DFT results

ScNiBe2 (C2/m) was studied in DFT (PBE), where its density equals 4.22 g/cm³, its cohesive energy equals 4.42 eV/atom and its states at Fermi level equals 0.56 per eV per atom.

Within r2SCAN+rVV10, SrBiS2F (P4/nmm) is found to have a density of 5.58 g/cm³, an energy above competing phases of -6 meV/atom and a cohesive energy of 4.33 eV/atom.

Hg3Ga6S11 (P1) was studied in DFT (PBEsol), where its net moment equals 0.00 μB per atom.

Within r2SCAN+rVV10, C8P4S3 (Cm) is found to have a net moment of 0.00 μB per atom.

NiSe6I2 (P-1) (gap: HSE06, wavelength: 589, thickness: 500) was studied in r2SCAN+rVV10 with independent particles and HSE06's gap, where its electronic permittivity by independent particles equals 8.58.

Within r2SCAN meta-GGA, Mg(IO3)2 (P21) is found to have an energy of formation of -0.98 eV per atom.

Within r2SCAN+U, Lu2MnFeO6 (P21/c) is found to have a spin polarisation of a current along its best direction of 0.0 %, a largest altermagnetic splitting of 0.00 eV, a mean altermagnetic splitting of 0.000 eV and a lead of the best altermagnetic order over the best other of -13.0 meV per magnetic atom.

Within HSE06 hybrid DFT, CsK3O2 (P-3m1) is found to have a calculated least direct gap of 2.29 eV, a density of 2.87 g/cm³ and an energy above competing phases of 29 meV/atom.

Within DFT (PBE), Fe2Ni2H (P4/mmm) is found to have a volume of 9.5 Å³ per atom.

KMgAlH6 (I4/mmm) was studied in r2SCAN meta-GGA, where its calculated least direct gap equals 2.30 eV.

Measurements on ThSe2 (Pnma) find a volume of 25.41 Å³/atom (diffraction). Within r2SCAN+rVV10, ThSe2 (P-62m) is found to have a volume of 25.3 Å³ per atom.

Within r2SCAN+rVV10, OsSb2Te (P-1) is found to have a net moment of 0.00 μB per atom.